First-principles data

Li-Ru-Sn compound LiRuSn₄ (I4/mcm) | r²SCAN | phonon-limited resistivity at 300 K 38.0 μΩ cm
Zr2CS MAX phase (P63/mmc) | r²SCAN | phonon-limited resistivity at 300 K 16.0 μΩ cm; vs measured: resistivity = 176 μΩ cm (211 MAX phase, hexagonal, ceramic, 99.2% dense, 293.15 K, four-probe)
Sr-Pt-In compound SrPtIn₂ (Cmcm) | PBEsol + spin-orbit coupling | phonon-limited resistivity at 300 K 23.0 μΩ cm
Mg-Au-Ga compound MgAu₂Ga (P6₃/mmc) | r²SCAN | phonon-limited resistivity at 300 K 8.6 μΩ cm
Sc3NiPt2In3 (P-62m) | PBEsol + spin-orbit coupling | phonon-limited resistivity at 300 K 46.0 μΩ cm
La-Ru-Ga compound La₅Ru₃Ga₂ (I2₁3) | r²SCAN | phonon-limited resistivity at 300 K 240.0 μΩ cm
Mn-Au compound MnAu₂ (I4/mmm) | GGA-PBEsol | phonon-limited resistivity at 300 K 3.9 μΩ cm
La-Pd-Zn compound La₂Pd₆Zn (P3̄m1) | r²SCAN | phonon-limited resistivity at 300 K 13.0 μΩ cm